{"formula": "Sc2Rh4PbAl", "sg": "P4/mmm", "xc": "r2SCAN", "single-crystal elastic constant C33 [GPa]": 232.4, "single-crystal elastic constant C44 [GPa]": 85.32, "ν_VRH": 0.296, "longitudinal sound velocity vl (polycrystalline) [km/s]": 5.328, "isotropic aggregate VS [km/s]": 2.869, "Debye temperature derived from elastic moduli [K]": 378.7}
{"formula": "PX-phase PTO", "sg": "I4/m", "case": "at 5 GPa", "xc": "PBEsol", "cell volume per atom [Å³/atom]": 13.5, "measured": "PbTiO3 (I4/m) at ambient pressure: volume = 14.65 Å³/atom (293 K, diffraction)"}
{"formula": "Pd2Ni2Al", "sg": "I4/mmm", "xc": "PET-OMat-S (machine-learned potential)", "enthalpy of formation [eV/atom]": -0.38}
{"formula": "DySnO", "sg": "P4/nmm", "xc": "PBEsol+U", "remark": "not the ground state", "magnetization M [μ_B/atom]": 1.67}
{"formula": "Mn2SiGe", "sg": "P21", "case": "+0.8% biaxial strain in the (001) plane", "xc": "PBEsol", "calculated Eg [eV]": 0.00}
{"formula": "ZrCrAs", "sg": "Pnma", "case": "on the lattice of ZrCrP", "xc": "PBEsol+DMFT", "long-time d-shell moment in the paramagnet (maximum over sites) [μ_B]": 1.434, "largest instantaneous d-shell magnetic moment [μ_B]": 2.439, "quasiparticle mass enhancement factor m*/mb": 2.675}
{"formula": "CaSO4", "sg": "I41/a", "case": "on the lattice of CaSeO4", "xc": "r2SCAN", "effective mass of electrons [m0]": 0.49}
{"formula": "gadolinium(III) iodide", "case": "two-dimensional (2D) nanosheet", "xc": "HSE06", "EA [eV]": 3.70}
{"formula": "Cs4MgCdPb2", "sg": "C2/m", "xc": "PBEsol", "remark": "doubtful: the gap is so narrow that the bands may be inverted", "effective mass of electrons [m0]": 0.18}
{"formula": "Ba2VO3H", "sg": "Immm", "xc": "HSE06", "cell volume per atom [Å³/atom]": 14.8}
{"formula": "Fe5GaAl4", "sg": "P4/mmm", "xc": "SevenNet-l3i5 (machine-learned potential)", "G_Hill [GPa]": 87.17, "aggregate Young's modulus Y (VRH) [GPa]": 225.3, "single-crystal elastic constant C11 [GPa]": 253.1, "single-crystal elastic constant C12 [GPa]": 147.7, "single-crystal elastic constant C13 [GPa]": 149.6, "single-crystal elastic constant C33 [GPa]": 229.5}
{"formula": "W3CrB4", "sg": "Imm2", "case": "-0.75% uniaxial strain along [100]", "xc": "r2SCAN", "D(E) averaged from about 0.2 eV below to about 0.2 eV above EF [states/eV per atom]": 0.395, "E_strain [meV/atom]": 0.876, "σ_uniaxial (tensile > 0) [GPa]": -3.679}
{"formula": "NbWS4", "sg": "R3m", "xc": "r²SCAN+D3(BJ)", "cell parameter a [angstrom]": 3.248, "unit cell dimension c [angstrom]": 36.35, "calculated density [g/cm3]": 6.073, "⟨dNN⟩ [angstrom]": 2.436}
{"formula": "La6InSe8", "sg": "Fm-3m", "xc": "HSE06", "lowest Γ-point phonon frequency excluding acoustic modes (imaginary reported as negative) [cm^-1]": 52.00}
{"formula": "YCr2AlO6", "sg": "R3", "xc": "HSEsol", "remark": "doubtful", "hole conductivity effective mass (directional harmonic mean) [m0]": 4.935}
{"formula": "B4N2PAs", "sg": "Pmm2", "xc": "r²SCAN+D3(BJ)", "cell volume per atom [Å³/atom]": 12.9}
{"formula": "CsCuC2", "sg": "P4/mmm", "case": "on the lattice of RbCuC2", "xc": "MGGAC", "remark": "doubtful", "hole conductivity effective mass (directional harmonic mean) [m0]": 0.799}
{"formula": "SrMgAg2In2", "sg": "P-3m1", "case": "+1% biaxial strain in the (0001) plane", "xc": "HSE12s", "calculated Eg [eV]": 0.00}
{"formula": "La4Pd5In", "sg": "P4/mmm", "xc": "PBEsol", "D(E) averaged from about 0.2 eV below to about 0.2 eV above EF [states/eV per atom]": 0.766}
{"formula": "ScHf2TiC4", "sg": "P2/m", "xc": "PET-OMAD-S (machine-learned potential)", "cell volume per atom [Å³/atom]": 11.7}
{"formula": "RbLi2InF6", "sg": "R-3", "xc": "PBEsol", "cell volume per atom [Å³/atom]": 15.8}
{"formula": "HfZrB4", "sg": "P6/mmm", "case": "-3% biaxial strain in the (10-10) plane, other dimensions held", "xc": "r2SCAN", "⟨dNN⟩ [angstrom]": 2.006, "shortest B–neighbor distance in the first coordination shell [angstrom]": 1.776, "longest B–neighbour distance in the first coordination sphere [angstrom]": 1.825}
{"formula": "HfNiSi3", "sg": "Cmmm", "xc": "HSE06", "enthalpy of formation [eV/atom]": -0.58}
{"formula": "GeTiSe3", "sg": "R-3", "xc": "r²SCAN+D3(BJ)", "remark": "doubtful", "largest atomic spin magnetic moment [μ_B]": 0.450}
{"formula": "PtAuPb2", "sg": "Pmma", "xc": "WC", "D(E) averaged from about 0.2 eV below to about 0.2 eV above EF [states/eV per atom]": 0.455}
{"formula": "niobium(V) oxide", "sg": "Pmma", "case": "-2% biaxial strain in the (001) plane", "xc": "PBEsol", "calculated Eg [eV]": 1.43, "measured": "unstrained Nb2O5 (amorphous): band gap = 3.4 eV"}
{"formula": "DyPdCu3Au", "sg": "R3m", "xc": "MACE-MPA-0 (machine-learned potential)", "cell volume per atom [Å³/atom]": 16.0}
{"formula": "WAg5Zn4", "sg": "P4/mmm", "xc": "PBEsol", "lowest Γ-point phonon frequency excluding acoustic modes (imaginary reported as negative) [cm^-1]": 35.36}
{"formula": "SrSn3Ti4O12", "sg": "Amm2", "xc": "M06-SX", "calculated lowest direct bandgap [eV]": 2.814}
{"formula": "In2Ga4SeS5", "sg": "Cm", "xc": "SevenNet-l3i5+D3(BJ) (machine-learned potential)", "G_Hill [GPa]": 12.46, "aggregate Young's modulus Y (VRH) [GPa]": 33.46, "ν_VRH": 0.343}
{"formula": "D03-ordered triiron aluminide", "case": "-3.6% uniaxial strain along [111]", "xc": "r2SCAN", "magnetization M [μ_B/atom]": 1.82, "measured": "unstrained Fe3Al (Fm-3m): saturation moment per atom = 1.3 μB"}
{"formula": "In3GaN3Sb", "sg": "P3m1", "xc": "SCAN+rVV10", "cell volume per atom [Å³/atom]": 18.4}